DFT-r2SCAN gives Ti2ZnO (Cmcm) a density of states within about 0.2 eV of the Fermi level of 0.680 states/eV per atom.
DFT-HSE06 gives tetragonal zinc selenide (#136) (under biaxial strain of +0.75% in the (100) plane) a volume of 24.5 Å³ per atom. Experiment gives unstrained ZnSe (F-43m) a volume of 22.76 Å³/atom (diffraction).
WC gives trigonal LaBiCu₂O₄ (#164) an elastic constant C13 of 88.66 GPa, an elastic constant C33 of 194.7 GPa, an elastic constant C44 of 9.10 GPa, a Poisson's ratio (Hill average) of 0.404, a longitudinal speed of sound in a polycrystal of 4.695 km/s and a transverse speed of sound in a polycrystal of 1.889 km/s.
rVV10 gives orthorhombic V₂TiReS₈ (#25) (Pmm2 ordering, 0% unlike pairs) a density of states within about 0.4 eV of the Fermi level of 0.378 states/eV per atom, a spin polarisation near the Fermi level of -24.07 %, a largest spin moment on one atom of 0.831 μB and an energy relative to the Pmm2 order with 57% unlike pairs of 5.425 meV/atom.